DFT results

Fe2O3SeSi (space group #14) was studied in r2SCAN+rVV10, where its volume per atom equals 15.0 Å3/atom.
Cr2InAs3 (space group Pmn21) was studied in r2SCAN+rVV10, where its volume per atom equals 20.1 Å3/atom.
CuSi2 (space group P-3m1) was studied in DFT (r2SCAN), where its volumetric mass density equals 4.05 g cm⁻³, its energy of cohesion equals 4.21 eV atom⁻¹ and its density of states at the Fermi energy equals 0.199 per eV per atom.
Cr3O8 (space group P-3) (double counting: following, bands: r2scan, kelvin: 600) was studied in r2SCAN+DMFT at 600 K, paramagnetic, where its paramagnetic bandgap E_g calculated with DMFT equals 0.0 eV, its largest dynamically screened local magnetic moment along a single axis in the paramagnetic phase (DMFT) equals 1.83 μB and its largest equal-time local moment ⟨m_z²⟩^(1/2) from dynamical mean-field theory (DMFT) equals 2.25 μB.
Na3BiNi2O6 (space group C2/m) (double counting: following, bands: r2scan, kelvin: 600) was studied in r2SCAN+DMFT at 600 K, paramagnetic, where its paramagnetic bandgap E_g calculated with DMFT equals 2.3 eV, its largest dynamically screened local magnetic moment along a single axis in the paramagnetic phase (DMFT) equals 1.89 μB and its largest equal-time local moment ⟨m_z²⟩^(1/2) from dynamical mean-field theory (DMFT) equals 1.92 μB.
Within DFT (r2SCAN), the (201) Fe4PdRh3 surface (space group #123) is found to have a surface energy σ of 1.90 J/m^2.
Cu3Ga3In2P2S6 (space group #217) was studied in r2SCAN+rVV10, where its bulk modulus B equals 82 GPa.
Within r2SCAN+rVV10, BFeSe3 (space group #164) (remark: the magnetic order is undecided) is found to have a maximum atomic magnetic moment μ_max of 1.86 μB, a saturation magnetization of 0.11 T and an unsigned degree of spin polarisation at E_F of 50 %.
Within DFT (r2SCAN), BaLaNb2O7 (space group #74) is found to have a volumetric mass density of 6.04 g cm⁻³, a decomposition energy ΔE_d (compound minus competing phases) of 111 meV/atom, an energy of cohesion of 6.69 eV atom⁻¹ and a density of states at the Fermi energy of 0.25 per eV per atom.
Be4MgN4Zn (space group #10) was studied in DFT (r2SCAN), where its volumetric mass density equals 3.96 g cm⁻³, its decomposition energy ΔE_d (compound minus competing phases) equals 41 meV/atom and its energy of cohesion equals 4.73 eV atom⁻¹.
AcAl4La3O12 (space group #139) was studied in hybrid DFT (HSE06), where its Young's modulus calculated with HSE06 equals 342 GPa, its HSE06 shear modulus G equals 140 GPa and its volumetric elastic modulus equals 207 GPa.
CdF2O2Te (space group #109) was studied in r2SCANh, where its volume per atom equals 15.6 Å3/atom.
ScCr2Co (space group Cm) was studied in DFT (r2SCAN), where its E_f equals 0.15 eV atom⁻¹.
Within DFT (r2SCAN), Eu2Se5Y2 (space group #55) is found to have an E_f of -2.25 eV atom⁻¹.
CoFe3Ge4La2 (space group #21) was studied in PBEsol with the coupling to phonons, where its γ equals 14.83 mJ/(mol K²).
gallium iron oxide (FeGaO3) (space group #194) was studied in r2SCAN+U, where its maximum atomic magnetic moment μ_max equals 3.70 μB, its saturation magnetization equals 0.00 T and its ferromagnetic stabilization energy relative to the lowest competing magnetic order equals -289 meV per magnetic atom. In experiments on FeGaO3 (Pna21), the ordered moment is 4.5 μB (for Fe, Fe2 site). In experiments on FeGaO3 (orthorhombic Pc2_1n, Pna21), the saturation moment per atom is 0.09 μB (ceramic, 5 K, vibrating sample magnetometry).
WSi3 (space group Pm-3n) was studied in DFT (r2SCAN), where its volume per atom equals 13.7 Å3/atom.
Within hybrid DFT (HSE06), Ag2CuF4O3S (space group #1) is found to have a calculated E_gap of 3.71 eV.
Within DFT (r2SCAN), BS5SrW (space group #2) is found to have a volumetric mass density of 4.06 g cm⁻³, a decomposition energy ΔE_d (compound minus competing phases) of 43 meV/atom and an energy of cohesion of 4.94 eV atom⁻¹.
Within r2SCAN+rVV10, MoNSn (space group #147) is found to have an E_f of -0.28 eV atom⁻¹.
Within r2SCAN+rVV10, As4Fe2Ni2Pd (space group #12) is found to have a maximum atomic magnetic moment μ_max of 2.52 μB, a saturation magnetization of 0.00 T, an unsigned degree of spin polarisation at E_F of 0.00 % and a ferromagnetic stabilization energy relative to the lowest competing magnetic order of -18 meV per magnetic atom.
Within DFT (r2SCAN), the (331) surface of Ti2CrMn (space group Fm-3m) is found to have a work function Φ of 3.80 eV.
MgMn2MoO6 (space group #73) was studied in r2SCAN+U, where its calculated E_gap equals 0.00 eV.
Ta2N3 (space group Immm) was studied in DFT (r2SCAN), where its volume per atom equals 12.0 Å3/atom.
CoIrO3 (space group #12) was studied in r2SCAN+U, where its calculated E_gap equals 0.20 eV.
Within DFT (r2SCAN), the (01-15) Mn7Nb4Zr2 surface (space group #166) is found to have a work function Φ of 3.74 eV.
Lu3GaO6 (space group Ia-3) was studied in r2SCAN+U, where its net spin moment equals 0.00 μB per atom.
BiCrTi5V (space group #25) was studied in PBEsol+DMFT at 600 K with a fixed double counting, where its magnetic-ion share of the DMFT DOS at the gap edge where that share is smaller (0 if gapless or if a wide band sets the gap) equals 0.00 %.
Bi2IrO5 (space group #6) was studied in r2SCAN+rVV10, where its volume per atom equals 13.6 Å3/atom.
Within hybrid DFT (HSE06), marinite lithium manganese sulfate is found to have an E_f of -1.87 eV atom⁻¹.
Cl4Cr2O4W (space group #141) was studied in r2SCAN+U, where its maximum atomic magnetic moment μ_max equals 2.45 μB, its saturation magnetization equals 0.00 T and its ferromagnetic stabilization energy relative to the lowest competing magnetic order equals -6 meV per magnetic atom.
Within DFT (r2SCAN), the (001) O6TcTi2 surface (space group #10) is found to have a surface energy σ of 1.37 J/m^2.